DFT results

SnCdSSe [P-6m2, No. 187], in the CdPbSSe lattice / PBEsol / lowest optical phonon at the zone centre (negative if imaginary): 28.86 cm⁻¹
ordered In0.5Al0.5N [Pmn21, No. 31], uniaxially strained by +0.8% along [010] / HSE06 / calculated band gap: 2.17 eV [experimental value: In0.5Al0.5N (alloy, wurtzite, P63mc): optical gap = 2.56 eV (film, sputtered on sapphire, degenerate n-type 10^20-10^21 cm-3, Burstein-Moss shifted)]
Li3Sb [Fm-3m], +1% biaxial strain in the (001) plane / PBE0 / calculated smallest direct gap: 3.560 eV [experimental value: Li3Sb (Fm-3m): smallest direct gap = 3.1 eV (film, optical)]
Al3BN2As2 [P3m1, No. 156] / PBEsol / formation energy: -0.52 eV per atom
Ag3Cu3Pt2La4 [Fmm2, No. 42] / PBEsol (remark: doubtful: the cell and its end members may not have kept one structure) / energy of mixing from La2PtCu3 and La2PtAg3 in the Pmm2 structure: 16.97 meV/atom
Cu3RbTeSe [P3m1, No. 156] / rSCAN / hole mass (harmonic mean over directions): 0.525 m_e
AlB2N3 [P3m1, No. 156] / PET-OMat-S (machine-learned potential) / mean lattice thermal conductivity at 300 K: 95.52 W/(m K) / lattice thermal conductivity across the c axis at 300 K: 106.6 W/(m K) / lattice thermal conductivity along the c axis at 300 K: 73.35 W/(m K) / mean lattice thermal conductivity at 300 K with a single isotope of each element: 101.3 W/(m K)
ZnNiHfMg [F-43m, No. 216] / HSE06 / volume: 15.9 Å³ per atom
Sn2Ge2S2TeSe [Pm, No. 6] / LDA / calculated band gap: 0.49 eV
Zn2AuHf [Fm-3m, No. 225] / PBEsol / formation energy: -0.23 eV per atom
Sn2Rh [I4/mcm, No. 140] / r2SCAN / lattice constant a: 6.432 Å / lattice constant c: 5.709 Å / density: 9.571 g/cm³ / mean distance to the nearest neighbour: 2.801 Å / mean distance from Rh to its 10 nearest neighbours: 2.812 Å [experimental value: a = 6.411, c = 5.654 Å (CuAl2 type); Sn2Rh (CoGe2 type): density = 9.39 g/cm³ (low-temperature form)]
Al3P2N [P-4m2, No. 115] / PBEsol (remark: doubtful) / lattice thermal conductivity along the c axis at 300 K: 16.11 W/(m K)
SrRb2O2 [P-3m1, No. 164] / PBEsol / formation energy: -1.67 eV per atom
GaSb3Se4Te2 [R3m, No. 160], ε_biax = +1.6% in the (0001) plane, all other strains zero / rev-vdW-DF2 (remark: doubtful: the gap is so narrow that the bands may be crossed or inverted) / calculated smallest direct gap: 0.370 eV
Sc2NiZnSi2 [Pmm2] / r2SCAN / density: 4.737 g/cm³ / mean distance to the nearest neighbour: 2.465 Å / lattice constant a: 3.345 Å / lattice constant b: 4.036 Å / lattice constant c: 7.016 Å / mean distance from the Sc site to its 12 nearest neighbours: 2.872 Å
Al4Ca2Se3S5 [P1, No. 1] / PBEsol / formation energy: -1.34 eV per atom